Compound, Space group, System, Functional, Remark, Result, experiment
PbRuO3, "Pnma, no. 62", pressurized to 4 GPa, PBEsol+DMFT, -, calculated band gap 0.00 eV, -
B2 IrAl, "Pm-3m, no. 221", -, MS2, doubtful, mean Fermi velocity 4.356 10⁵ m/s, -
AgNi2IO6, R3, +1% biaxial strain in the (0001) plane, DFT-r2SCAN, not the ground state, net moment 0.40 μB per atom, -
C2H9N4O4P, Cc, at 2 GPa, HSE06+D3, doubtful, hole mass (harmonic mean over directions) 5.715 m_e, -
Mn3GeTe4, "I-42m, no. 121", at the lattice parameters of Cu3GeTe4, DFT-PBEsol, -, net moment 1.54 μB per atom, -
SiPd2, "I4/mmm, no. 139", +3.38% [100]/[001] shear strain, DFT-HSE06, -, calculated band gap 0.00 eV, "unstrained SiPd2 (P-62m): band gap 0 eV (a metal, no gap)"
Na2FeRuS6, R-3, -, TM, -, density of states within about 0.2 eV of the Fermi level 0.732 states/eV per atom; spin polarisation near the Fermi level 8.44 %; largest spin moment on one atom 1.887 μB, -
YSc2Pd3, "P4/mmm, no. 123", (001) plane strained biaxially by -0.8%, PET-MAD-S 1.6 (machine-learned potential), -, volume 18.9 Å³ per atom, -
CrB-type ZrSi, -, +0.75% uniaxial deformation along [100], DFT-r2SCAN, -, lattice constant a 3.802 Å; lattice constant b 9.938 Å; lattice constant c 3.744 Å; density 5.603 g/cm³; mean distance to the nearest neighbour 2.592 Å; shortest distance from Si to its first shell of neighbours 2.436 Å, "ZrSi (Cmcm): a = 3.752, b = 9.9, c = 3.749 Å (powder, Debye-Scherrer X-ray diffraction, on the paper's own axes); unstrained ZrSi (FeB type, Pnma): density 5.65 g/cm³ (x-ray)"
RuRh, "P-3m1, no. 164", +3% uniaxial deformation along [11-20], DFT-r2SCAN, -, calculated band gap 0.00 eV, -
AsSb, "Fm-3m, no. 225", -, rev-vdW-DF2, -, energy relative to the C2/m structure 31.59 meV/atom, -
YCuAlGa, "Cmc2_1, no. 36", -, AM05, doubtful: it includes the strain energy of another functional's geometry, energy of formation -0.50 eV per atom, -
YAl2N3, "Amm2, no. 38", -, DFT-HSE06, -, calculated band gap 2.33 eV, -
BiSeBr, "P2_1/m, no. 11", at the lattice parameters of BiSeI, rev-vdW-DF2, -, median energy of the optical transitions 3.759 eV, -
NiCu3O6, "Cmmm, no. 65", -, DFT-HSE06, doubtful, calculated band gap 0.54 eV, -
rocksaline MgMoN2, -, +1.5% [11-20]/[0001] shear strain, DFT-HSE06, -, onset of strong absorption (10 per μm) 2.643 eV; reflectance at 589 nm 30.53 %; refractive index at 589 nm 3.470; extinction coefficient at 589 nm 0.001; refractive index at 193 nm 3.180; extinction coefficient at 193 nm 1.580, -
Cd2Zn3Se5, "I-4m2, no. 119", (001) plane strained biaxially by +2.4%, DFT-PBEsol, -, calculated band gap 0.77 eV, -
PICl6, "P-42_1m, no. 113", pressurized to 8 GPa, TASK, -, onset of strong absorption (10 per μm) 3.861 eV; reflectance at 589 nm 12.61 %; refractive index at 589 nm 2.101; extinction coefficient at 589 nm 0.000; refractive index at 193 nm 1.713; extinction coefficient at 193 nm 0.836, -
Y4ZnPdAu2Al8, "Cm, no. 8", +1.5% uniaxial deformation along [001], DFT-PBEsol, -, "density of states within about 0.4 eV of the Fermi level 0.376 states/eV per atom; energy relative to the unstrained cell 1.955 meV/atom; uniaxial stress, positive in tension 2.196 GPa", -
BaAl2O4, P6322, +2.4% uniaxial strain along [0001], DFT-HSE06, doubtful, hole mass (harmonic mean over directions) 1.968 m_e, -
AuAlSnSe4, C2, C2 order, DFT-r2SCAN, doubtful: it includes the strain energy of another functional's geometry, energy of formation -0.48 eV per atom, -
SrCoZnGa2, P4/mmm, -, DFT-r2SCAN, -, energy of formation -0.28 eV per atom, -
TlS, I4/mcm, on the lattice of TlSe, DFT-r2SCAN, -, mean distance to the nearest neighbour 2.826 Å; mean distance from the S site to its 2 nearest neighbours 2.593 Å, -
Sn4Zn4Se7Te, "P3m1, no. 156", -, MS-PBEl, doubtful: it includes the strain energy of another functional's geometry, energy of formation -0.36 eV per atom, -
BaAsO3, "Fm-3m, no. 225", -, MACE-MPA-0 (machine-learned potential), -, volume 13.7 Å³ per atom, -
WRh2Al, "P4/mmm, no. 123", (100) plane strained biaxially by -1%, DFT-HSE06, -, volume 13.5 Å³ per atom, -
Cs4Sr2Cl4IBr3, "Amm2, no. 38", -, DD-RSH-CAM, doubtful, reflectance at 589 nm 4.996 %; refractive index at 589 nm 1.576; extinction coefficient at 589 nm 0.000; extinction coefficient at 193 nm 0.000, -
TiNb3P4, "Pmm2, no. 25", -, DFT-r2SCAN, -, elastic Debye temperature 514.9 K, -
HfPdCoGa, "F-43m, no. 216", -, MACE-MPA-0 (machine-learned potential), -, volume 14.9 Å³ per atom, -
RbGdSeS, "P2/m, no. 10", -, DFT-PBEsol, -, density 5.121 g/cm³; mean distance to the nearest neighbour 2.935 Å; lattice constant a 7.171 Å; lattice constant b 4.142 Å; lattice constant c 8.087 Å; β of the conventional cell 107.2 °, -
Mg3HgZn3O7, "R3m, no. 160", -, DFT-r2SCAN, -, mean electron mass 0.27 electron masses, -
HfSnMo2O10, "P-1, no. 2", -, DFT-r2SCAN, doubtful, hole mass (harmonic mean over directions) 2.869 m_e, -